crystal	space group	system	theory	remark	result	experiment
AgCr<sub>4</sub>NiTe<sub>8</sub>	F-43m, no. 216	-	HSE06	doubtful	largest spin moment on one atom 3.259 μB	-
ZrAgGa2	P4/mmm	+3% biaxial strain in the (001) plane	sX-LDA	-	calculated band gap 0.00 eV	-
Al<sub>4</sub>NP<sub>2</sub>As	Pmm2, no. 25	-0.5% uniaxial strain along [001]	r2SCAN	doubtful	mean electronic relative permittivity 7.681; long-wavelength refractive index (mean over directions) 2.771	-
La<sub>3</sub>Cd<sub>2</sub>	I4/mmm, no. 139	-	HSE06	-	elastic constant C33 43.46 GPa; elastic constant C44 28.69 GPa; Poisson's ratio (Hill average) 0.261; longitudinal speed of sound in a polycrystal 3.086 km/s; transverse speed of sound in a polycrystal 1.754 km/s; elastic Debye temperature 182.3 K	-
3R-CuGaO<sub>2</sub>	-	-	LDA	-	calculated smallest direct gap 1.885 eV	CuGaO2 (Pna21): band gap = 1.47 eV (powder, diffuse reflectance absorption edge)
Ag<sub>2</sub>ZnI<sub>4</sub>	I-4, no. 82	-	PBEsol	-	electron effective mass 0.21 electron masses	-
CaInVF<sub>6</sub>	P312, no. 149	-2.25% uniaxial strain along [0001]	HSEsol	-	magnetic moment 0.22 μB per atom	-
Na<sub>2</sub>YBiTe<sub>3</sub>Se	Pm, no. 6	-	r2SCAN	-	volume 31.0 Å³ per atom	-